{"formula": "Hf2WC3", "sg": "I4/mmm", "xc": "MACE-MPA-0 (machine-learned potential)", "elastic constant C44 [GPa]": 176.9}
{"formula": "MnSnCl6", "sg": "R3", "case": "biaxially strained by +2% in the (0001) plane", "xc": "BLYP", "largest spin moment on one atom [μB]": 4.329}
{"formula": "Sc2Ni2SnS", "sg": "R3m", "case": "+1% biaxial strain in the (0001) plane", "xc": "DFT-PBEsol", "remark": "doubtful", "density of states within about 0.2 eV of the Fermi level [states/eV per atom]": 0.134}
{"formula": "GeBi4Te7", "sg": "P-3m1", "case": "+2.25% shear strain between [11-20] and [1-100]", "xc": "DFT (LDA)", "hole mass (harmonic mean over directions) [m_e]": 0.079}
{"formula": "ordered Ga0.5Al0.5As", "sg": "P3m1", "case": "pressure: 1.5 GPa", "xc": "DFT-PBE", "calculated band gap [eV]": 0.90}
{"formula": "AuInSn2", "sg": "P-6m2", "xc": "DFT (r2SCAN)", "volume [Å³/atom]": 26.0}
{"formula": "tetragonal LaNbO4", "case": "biaxially strained by +1.5% in the (001) plane", "xc": "DFT-PBEsol", "strain normal to the (001) plane [%]": -1.271}
{"formula": "Se5S", "sg": "P1", "xc": "r²SCAN+D3(BJ)", "volume [Å³/atom]": 26.7}
{"formula": "BaSnZr2O6", "sg": "Pmm2", "case": "biaxially strained by +0.5% in the (001) plane", "xc": "DFT-PBEsol", "energy relative to the unstrained cell [meV/atom]": 0.543, "mean in-plane stress, positive in tension [GPa]": 1.167}
{"formula": "Li2ZrTeO6", "sg": "R3", "xc": "DFT-PBEsol", "calculated smallest direct gap [eV]": 3.216}
{"formula": "Nb2CN", "sg": "I4/mmm", "xc": "DFT (r2SCAN)", "density of states within about 0.4 eV of the Fermi level [states/eV per atom]": 0.422, "energy relative to the P4/nmm order [meV/atom]": -13.88}
{"formula": "alpha-BaSnP2O8", "xc": "r²SCAN+D3(BJ)-ATM", "remark": "doubtful", "hole mass (harmonic mean over directions) [m_e]": 2.356}
{"formula": "Ga5BAs6", "sg": "P3m1", "xc": "optB86b-vdW", "calculated band gap [eV]": 0.00}
{"formula": "GeBi2Sb2Te7", "sg": "P3m1", "case": "biaxially strained by -2.4% in the (0001) plane", "xc": "rev-vdW-DF2", "energy relative to the unstrained cell [meV/atom]": 8.171, "mean in-plane stress, positive in tension [GPa]": -1.720}
{"formula": "Mo3ReS8", "sg": "P-6m2", "xc": "PBE+D3(BJ)", "lattice constant a [Å]": 3.146, "lattice constant c [Å]": 24.00, "density [g/cm³]": 5.897, "mean distance to the nearest neighbour [Å]": 2.398, "shortest distance from S to its first shell of neighbours [Å]": 2.397, "longest distance from S to its first shell of neighbours [Å]": 2.400}
{"formula": "δ-NbNi3", "case": "biaxially strained by +2.4% in the (010) plane", "xc": "AM05", "density of states within about 0.2 eV of the Fermi level [states/eV per atom]": 0.661}
{"formula": "HfSi3C4", "sg": "P3m1", "xc": "GFN1-xTB (tight binding)", "bulk modulus [GPa]": 163}
{"formula": "wurtzite InP", "sg": "P63mc", "xc": "DFT-PBEsol", "elastic constant C33 [GPa]": 132.3, "elastic constant C44 [GPa]": 26.67, "Poisson's ratio (Hill average)": 0.295, "Vickers hardness (empirical estimate) [GPa]": 4.862, "longitudinal speed of sound in a polycrystal [km/s]": 4.808, "transverse speed of sound in a polycrystal [km/s]": 2.592, "measured": "InP (F-43m): microindentation hardness = 4.3 GPa (300 K), longitudinal speed of sound = 4.99 km/s, transverse speed of sound = 3.1 km/s; InP (zincblende, F-43m): Poisson's ratio = 0.369 (single crystal, 300 K, stress and transverse strain within {111} plane, from measured elastic constants, ultrasonic wave velocities)"}
{"formula": "PdAuBi8", "sg": "C222", "case": "-2.25% [010] uniaxial strain", "xc": "LAK", "density of states within about 0.2 eV of the Fermi level [states/eV per atom]": 0.558}
{"formula": "ordered Sc0.5Ga0.5N", "sg": "R-3m", "case": "constrained to the ScInN2 lattice", "xc": "DFT-PBE", "calculated smallest direct gap [eV]": 1.544}
{"formula": "ZrTiN2", "sg": "P4/mmm", "xc": "DFT (LDA)", "density of states within about 0.2 eV of the Fermi level [states/eV per atom]": 0.405, "mean Fermi velocity [10⁵ m/s]": 7.495}
{"formula": "Y3Sc4AlN8", "sg": "Pmmm", "xc": "DFT-PBEsol", "remark": "without LO-TO splitting", "highest zone-center phonon [cm-1]": 681}
{"formula": "2H-AlP", "case": "pressure: 1 GPa", "xc": "DFT (r2SCAN)", "calculated band gap [eV]": 2.29, "measured": "AlP (F-43m) at ambient pressure: band gap = 2.45 eV (300 K, indirect absorption edge)"}
{"formula": "HfPtSi", "sg": "F-43m", "xc": "DFT-PBEsol", "lowest optical phonon at the zone centre (negative if imaginary) [cm⁻¹]": 183.8}